HSE06 predicts that Ni2Te [Cmcm] (under biaxial strain of +1% in the (010) plane) has a calculated band gap of 0.00 eV.
r2SCAN+D4 gives SrCaNBr [P63mc] (with the lattice vectors of SrCaNI) (remark: without LO-TO splitting) a top optical phonon of 438 cm-1.
PBEsol predicts that SrLaRh2N2 [P-4m2] has an energy of formation of -0.79 eV/atom.
r²SCAN predicts that SiO2 [C2221] (at 2 GPa) has a volume of 13.7 Å³/atom. Measurements on SiO2 (C2221) at ambient pressure find a volume of 15.08 Å³/atom (diffraction).
PET-MAD-S 1.6 (machine-learned potential) gives cubic barium difluoride [Fm-3m] a mean lattice thermal conductivity at 300 K of 8.308 W/(m K) and a mean lattice thermal conductivity at 300 K with a single isotope of each element of 8.331 W/(m K). Experimentally, BaF2 (Fm-3m) has a thermal conductivity of 0.12 W/(cm K) (fluorite, single crystal, 273 K).
HSE06 gives Mg2CuSn [P4/mmm] (remark: doubtful: it relaxed to a cell whose proportions differ from the given one's by over 8%) a lowest optical phonon at the zone centre (negative if imaginary) of 84.33 cm⁻¹.
HSE06 gives CsKBi2O5 [P1] (remark: doubtful: it includes the strain energy of another functional's geometry) an energy of mixing from Cs2Bi2O5 and K2Bi2O5 in the P1 structure of 16.38 meV/atom.
HSE06 predicts that LaPd2Al [P63/mmc] has a density of states within about 0.2 eV of the Fermi level of 0.455 states/eV per atom.
r²SCAN gives ZnPbSn2P3Sb [P1] (+1% biaxial strain in the (100) plane) an energy relative to the unstrained cell of 0.746 meV/atom and a mean in-plane stress, positive in tension of 0.427 GPa.
r²SCAN gives ordered W0.5Mo0.5Si [P-6m2] an energy of formation of -0.15 eV/atom.
optB88-vdW predicts that Pt2S2SeTe [Pm] (+1.5% shear deformation between [010] and [100]) has a density of states within about 0.2 eV of the Fermi level of 0.192 states/eV per atom, an energy relative to the unstrained cell of 0.412 meV/atom and a shear stress of 0.404 GPa.
HSE06+D3 predicts that AgHS [Aem2] (under biaxial strain of -0.75% in the (100) plane) has a lattice constant a of 4.771 Å, a lattice constant b of 7.516 Å, a lattice constant c of 6.371 Å, a density of 4.098 g/cm³, a mean distance to the nearest neighbour of 1.689 Å and a shortest distance from Ag to its first shell of neighbours of 2.368 Å.
r²SCAN gives CsZnI3 [Cmc21] (at 3 GPa) a lowest optical phonon at the zone centre (negative if imaginary) of 25.03 cm⁻¹, a mean electronic relative permittivity of 4.056 and a long-wavelength refractive index (mean over directions) of 2.014.
r²SCAN gives Rh2Cu3 [R-3m] (under biaxial strain of +1.5% in the (0001) plane) a strain normal to the (0001) plane of -1.145 %.
PBEsol predicts that KCaI2Br [P1] ((001) in-plane biaxial strain of +3%, no out-of-plane cell relaxation) has a calculated band gap of 3.94 eV.
PET-OMat-S+D3(BJ) (machine-learned potential) predicts that RbCdSbBr3Cl3 [P1] (uniaxial [100] strain of +1.6%) has an energy relative to the unstrained cell of 0.403 meV/atom and a uniaxial stress, positive in tension of 0.195 GPa.